compound	symmetry	system	theory	remark	result	experiment
BeAl₂Sn₂N₄	P3m1	-	r2SCAN+rVV10	-	V/N 13.2 Å³/atom	-
BaTeO2(SO4)	P1	-	DFT-r2SCAN	-	E_form -1.89 eV atom⁻¹	-
Cs₂ScInSn₃	Pnma	-	DFT-HSE06	-	theoretical VBM–CBM gap 1.24 eV	-
antiperovskite Lu₃AlC	-	-	DFT-r2SCAN	-	B0 95 GPa	-
In2SbSe5	P3m1	-	r2SCAN+rVV10	-	theoretical VBM–CBM gap 0.19 eV	-
Mn₂WO₄	P2₁/c	-	r2SCAN+U	-	maximum magnetic moment on an individual atom 4.14 μB; magnetisation μ0M 0.00 T; E(lowest non-FM order) − E(FM) -58.7 meV per magnetic atom	-
Ba₃ZrO₅	P4/mmm	-	DFT-r2SCAN	-	ρ_calc 5.92 g/cm^3; energy relative to competing phases 15 meV per atom; E_coh per atom 6.12 eV atom⁻¹	-
Lu₂MgHfO₆	P2₁/c	-	r2SCANh	-	net spin moment 0.00 μB/atom	-
orthorhombic LiCuVO₄	-	-	r2SCAN+U	-	ρ_calc 4.34 g/cm^3; energy relative to competing phases 5 meV per atom	-
BaIn₂Bi₂	R3̄m	start: HSE06	G₀W₀@HSE06 with spin-orbit coupling	-	G0W0 class margin 0.70 eV	-
SrZr₂N₂S₂	Amm2	-	DFT-r2SCAN	-	theoretical VBM–CBM gap 2.14 eV	-
RbVF₃	P6₃/mmc	-	DFT-r2SCAN	-	V/N 16.2 Å³/atom	RbVF3 (Pm-3m): volume = 14.63 Å³/atom (diffraction)
Na2MnCr2Se6	C2/m	-	DFT-r2SCAN	-	V/N 22.2 Å³/atom	-
ordered In₀.₅Al₀.₅Se	I4/mcm	-	r2SCAN+rVV10	the crystal is unstable	energy cost of selenium loss to the elemental solid 1.57 eV per Se atom	-
ScNi₃H	P6₃/mmc	(0001) surface plane, spin-unpolarized	DFT-r2SCAN	-	work function 4.18 eV	-
Mo₂SiO₅	P1̄	-	DFT-r2SCAN	-	V/N 11.2 Å³/atom	-
Si₃S₇	P3̄m1	-	r2SCAN+rVV10	-	V/N 29.3 Å³/atom	-
Li2Y2Ge2Mo9O24	R-3m	-	r2SCAN+rVV10	-	V/N 12.2 Å³/atom	-
Ag₂₄Au₅	I4̄3m	-	DFT-r2SCAN	-	net spin moment 0.00 μB/atom	-
NaFeAs	P4/nmm	-	DFT-r2SCAN	-	relative total energy ΔE of the half-Heusler structure 428 meV per atom	-
ZnInHfN₃	P2₁	-	DFT-r2SCAN	-	theoretical Eg (direct) 2.02 eV	-
MgMn₂MoO₆	R3	-	r2SCAN+U	-	E_form -2.21 eV atom⁻¹	-
AgTaS3	Cmcm	-	r2SCAN+rVV10	-	G 40 GPa; Young's modulus (Y) 106 GPa	-
Pb₄OS₃	Pm3̄m	start: HSE06	G₀W₀@HSE06 with spin-orbit coupling	-	G0W0 class margin 0.93 eV; signed inversion gap at the G0W0 level (negative when bands are inverted) -0.93 eV; persistent inversion energy in the single-shot GW approximation 0.00 eV	-
Y₃FeNi	C2/m	-	DFT (LDA)	-	E_form -0.14 eV atom⁻¹	-
CuCoF3	C2/m	-	r2SCAN+U	-	V/N 11.5 Å³/atom	-
MgZrCu4	F-43m	-	DFT-r2SCAN	-	B0 128 GPa	-
MnGa₃O₆	C2/c	-	r2SCAN+U	-	net spin moment 0.00 μB/atom	-
kyanite (Al₂SiO₅)	P1̄	-	DFT-HSE06	-	HSE06 Young's modulus 322 GPa; shear modulus (HSE06) 132 GPa; bulk modulus K at the HSE06 level 190 GPa; E/ρ 87.8 GPa cm³/g	shear modulus = 96.6 GPa (kyanite, 298 K), bulk modulus = 193 GPa (kyanite, K' = 4); Al2SiO5 (sillimanite, Pnma): Young's modulus = 236 GPa (single crystal, isotropic average)
Al2HfSe5	C2/m	no spin	r2SCAN+rVV10	-	ρ_calc 5.04 g/cm^3; E_coh per atom 4.63 eV atom⁻¹	-
niccolite (NiAs)	-	-	DFT-r2SCAN	-	V/N 14.1 Å³/atom	volume = 14.07 Å³/atom (diffraction)
CsBiBr2	P4/mmm	-	DFT-r2SCAN	-	E_form -1.04 eV atom⁻¹	-